1. KMgBi, (100) film, about 7 Å thick (on the ordered crystal's own axes), with In for the outermost K: PBE+rVV10L conduction band minimum below the vacuum level 4.35 eV
2. Mg₂SnGeO₆ (R3), neutral vacant Mg site (Va_Mg) (site 1 of 2), supercell of 40 atoms: GGA-PBE calculated largest spacing between adjacent energy levels near the Fermi level 2.813 eV, calculated HOMO-LUMO energy gap ΔEHL 0.031 eV
3. Nb₂WCrN₂ (P4mm), neutral antisite Nb on the W sublattice (Nb_W), supercell of 24 atoms: r²SCAN density of states N(E) averaged over approximately EF ± 0.4 eV 0.321 states/eV per atom
4. (0 1 0)-oriented ordered Al₀.₇₅Ga₀.₂₅P surface (Cm), slab thickness = 3.9 Å: GGA-PBE valence band maximum below the vacuum level 5.94 eV
5. TaTe4 (P4/mcc), (100) surface, 13.0 Å film: GGA-PBEsol ⟨dNN⟩ 2.870 Å, slab thickness between the outermost nuclei 10.84 Å, minimum nearest-neighbour distance 2.847 Å
6. Sn₂GeSe₆ (R3̄), freestanding sheet, 2-layer-thick film: DFT-LDA conduction band minimum below the vacuum level 5.77 eV
7. SnSi2 (Imma), (100) surface, 8.1 Å film, hydrogen-capped: vdW-DF conduction band minimum below the vacuum level 3.80 eV
8. (0 1 0)-oriented ordered Sn₀.₅Ge₀.₅N surface (Ima2), slab thickness = 11.5 Å: HSE06+D3(BJ) conduction band minimum below the vacuum level 3.56 eV
9. Fe₂PBr (P4mm): DFT-LDA density of states N(E) averaged over approximately EF ± 0.2 eV 0.601 states/eV per atom, average vF 2.817 10⁵ m/s, spin polarization near the Fermi level -14.23 %, maximum local spin moment 2.371 μ_B
10. (0 1 0)-oriented HfWN₂O₂ surface (Pc), slab thickness = 15.1 Å: GGA-PBEsol ⟨dNN⟩ 1.921 Å, slab thickness between the outermost nuclei 14.86 Å, minimum nearest-neighbour distance 1.766 Å
11. VCoSi (F4̄3m): PET-OMat-S (machine-learned potential) bulk modulus B0 190 GPa
12. KYS2 (R-3m), (11-20) surface, 4.1 Å film: HSE06@PBE calculated band gap 4.09 eV; vs expt.: KYS2 (R-3m): optical gap 4.01 eV (at room temperature, from photoluminescence excitation spectra, on an Eu-doped single crystal)